Calculated properties

r²SCAN run on Ti32N33 [P-43m], no spin finished: energy of formation = -1.84 eV per atom
r²SCAN+rVV10 run on CuIn3Al8Sb12 [P1], (001) surface finished: surface energy = 0.70 J/m²
r²SCAN+rVV10 run on Ag3GeTe4 [I-42m], (102) surface finished: work function = 5.09 eV
the RPA on formation and cohesion (on r²SCAN's orbitals) run on WRh [Pmma] finished: formation energy by the RPA = -0.16 eV per atom, cohesive energy by the RPA = 7.20 eV per atom
r²SCAN run on Nb5Si2As [I4/mcm] finished: volume = 16.2 Å³ per atom
G0W0 with spin-orbit coupling run on ZnSiF6 (zinc fluorosilicate) [R-3] finished: computed band gap = 11.36 eV
r²SCAN run on CoNiB [Fmmm] finished: density = 8.28 g/cm³, energy above competing phases = 20 meV/atom, cohesive energy = 5.41 eV/atom, states at Fermi level = 0.54 per eV per atom
r²SCAN run on Pd5Pb2(112) surface [P4/mmm] finished: adsorption energy of whole H2O in r2SCAN = -0.38 eV
r²SCAN+rVV10 run on NaY(SO4)2 (sodium yttrium sulfate) [C2/m] finished: shear modulus = 23 GPa, Young's modulus = 56 GPa
r²SCAN run on TaMo7 [Immm] finished: energy of formation = -0.07 eV per atom
the study of a defect (r²SCAN, against HSE06's band edges) run on Zr3Pt3Sb4 [I-43d], Ni_Pt center finished: defect's formation energy in mid-gap, under the growth that favours it = -0.05 eV
r²SCAN run on TiSi17N24 [Pm] finished: net moment = 0.00 μB per atom
r²SCAN run on CsB3O5 (cesium triborate) [P2_12_12_1], (101) surface (remark: perhaps lowered by a distortion) finished: surface energy = 0.51 J/m²
r²SCAN run on ZnAlSbTe(10-11) surface [R3m] (remark: may be polar) finished: surface energy = 0.68 J/m²
r²SCAN+rVV10 run on BaY2MgO5 [Pnma] finished: volume = 13.7 Å³ per atom
r²SCAN+D4 run on SiSeS [Ima2] finished: density = 2.87 g/cm³, energy above competing phases = 15 meV/atom [measured: SiSeS (phase not stated): density = 2.67 g/cm³ (orthorhombic, shock-synthesised, X-ray density)]
r²SCAN+rVV10 run on CaMgGa3(112) surface [I-4m2] finished: work function = 4.00 eV
the study of a defect (r²SCAN, against HSE06's band edges) run on monoclinic Cu2GeS3 [Cc], interstitial Al finished: defect's formation energy in mid-gap, under the growth that favours it = 3.60 eV, interstitial's formation energy in mid-gap, from its element = 1.28 eV
r²SCAN+rVV10 run on ordered CuGa0.5Al0.5Te2 [I-4] finished: computed least direct gap = 1.10 eV [measured: CuGa0.5Al0.5Te2 (alloy, I-42d): band gap = 1.45 eV (nanostructure)]
r²SCAN run on CuV2O6 (copper metavanadate) [P-1], (101) surface finished: surface energy = 0.44 J/m²
r²SCAN run on HfNi4As2(211) surface [P4_2/mnm], no spin finished: work function = 4.57 eV
r²SCAN run on 4H-silicon carbide finished: energy of formation = -0.29 eV per atom [measured: formation enthalpy = -66.6 kJ/mol (4H)]
r²SCAN run on Cu13Ge2 [P-1], (031) surface finished: work function = 4.80 eV
r²SCAN run on Sr3Rh(CN)3 [P6_3/m] finished: density = 3.98 g/cm³, energy above competing phases = -46 meV/atom, cohesive energy = 5.53 eV/atom
GGA-PBEsol run on CaPt4Ga2(301) surface [P4_2/mnm] finished: surface energy = 1.54 J/m²
r²SCAN run on YPtAs [P6_3/mmc], V_Y^× center, Y-rich finished: defect formation energy = 4.16 eV
r²SCAN+U run on TiWO4 [P2/m] finished: energy of formation = -2.63 eV per atom
r²SCAN run on KCu2S3 [Cmcm] finished: computed band gap = 0.00 eV
r²SCAN run on Ti3PdZn2 [Pmmm], V_Zn^× center, Zn-rich finished: defect formation energy = 2.23 eV
r²SCAN run on Mn2V3O8 [P6_3mc] finished: volume = 10.6 Å³ per atom
r²SCAN run on Pd8Si2P(201) surface [C2/m] finished: adsorption energy of whole H2O in r2SCAN = -0.47 eV
r²SCAN+rVV10 run on Mg2InSbN4 [Pmn21], (230) surface finished: surface energy = 1.60 J/m²